r2SCAN+U run on spinel CdFe2O4 (Fd-3m) finished: shear modulus = 51 GPa, Young's modulus = 139 GPa
r2SCAN meta-GGA run on Ni2VGa (Fm-3m) finished: bulk modulus = 207 GPa
r2SCAN meta-GGA run on HfPdCu (I4mm), (110) surface finished: work function = 4.40 eV
r2SCAN meta-GGA run on Ag16LuB15Se32(100) surface (I-4) finished: surface energy = 0.69 J/m2
r2SCAN meta-GGA run on Ag2PtY3(111) surface (P4/mmm) (remark: perhaps lowered by a distortion) finished: surface energy = 1.10 J/m2
r2SCAN meta-GGA run on langasite-type barium niobium gallium silicate finished: volume = 14.3 Å³/atom
RPBE run on Bi4Pt3Te2 (P3) (remark: on (10−11)) finished: potential of zero charge in RPBE = -0.53 V, double layer's capacitance in RPBE = 16.7 μF/cm²
HSE06 hybrid DFT run on FeNi15Si8O32 (C2/m) (remark: the magnetic order is undecided) finished: largest atomic moment = 3.47 μB, magnetisation = 0.04 T, lead of parallel spins over the best other order = -1 meV per magnetic atom
r2SCAN meta-GGA run on zinc blende beryllium polonide finished: shear modulus = 35 GPa, Young's modulus = 85 GPa
r2SCAN meta-GGA run on SnGa2S(110) surface (I-42d) finished: ionization energy = 4.79 eV
r2SCAN meta-GGA run on PuMg3N4 (P2/c) finished: shear modulus = 79 GPa, Young's modulus = 202 GPa
DFT (PBEsol) run on Y2Ni2In (Cmmm) finished: energy of formation = -0.55 eV/atom
r2SCAN+D4 run on samarium(III) selenite (P-1) finished: density = 5.46 g/cm³, energy above competing phases = -28 meV/atom
r2SCAN meta-GGA run on BOYS (R-3), interstitial chlorine (Cl_i) finished: change of the cell's net moment with one Cl atom added = 1 μB
r2SCAN meta-GGA run on Ga2NiY (Cmcm) finished: volume = 17.1 Å³/atom; vs experiment: volume 17.18 Å³/atom (diffraction)
r2SCAN meta-GGA run on CrMgLa2O6 (P-1) finished: energy of formation = -3.19 eV/atom
DFT (PBEsol) run on CsCl-type PdLi (Pm-3m) finished: volume = 12.7 Å³/atom; vs experiment: volume 13.31 Å³/atom (diffraction)
HSE06 hybrid DFT run on SrGa2O4 (P21/c) finished: net moment = 0.00 μB/atom
rev-vdW-DF2 run on aluminium monotelluride (P63/mmc) finished: volume = 31.4 Å³/atom
HSE06 hybrid DFT run on HfS3 (P21/m) finished: calculated band gap = 1.97 eV; vs experiment: optical gap 2.8 eV (ZrSe3 type, optical absorption)
r2SCAN meta-GGA run on Sn2PtRhSr(103) surface (P4/nmm) finished: surface energy = 0.96 J/m2
r2SCAN meta-GGA run on TiScO (P4/nmm) finished: mean surface energy of the equilibrium shape = 1.38 J/m², share of the equilibrium shape on its main form of face = 46 %, flatness of the equilibrium shape = 1.17, elongation of the equilibrium shape = 1, formation energy of a 5 nm particle = -1.956 eV per atom
HSE06 hybrid DFT run on zinc blende gallium monophosphide (F-43m) finished: net moment = 0.00 μB/atom
G₀W₀@r2SCAN (with r2SCAN's spin-orbit coupling added) run on BeAg2SiTe4 (I-4) finished: calculated least direct gap by G0W0 with spin-orbit coupling = 1.84 eV, calculated excess of the least direct gap over the band gap by G0W0 with spin-orbit coupling = 0.09 eV